First-principles data

## Ba3 Nb2 O9 Sr1 (space group P-3m1)
AM05 results
V/N: 15.9 Å³/atom
lab value: Ba3 Nb2 O9 Sr1 (P63/mmc): volume = 16.33 Å³/atom (diffraction)

## Al1 Hf1 Na1 O6 Pb1 (space group R3)
MACE-MPA-0+D3(BJ) (machine-learned potential) results
V/N: 12.0 Å³/atom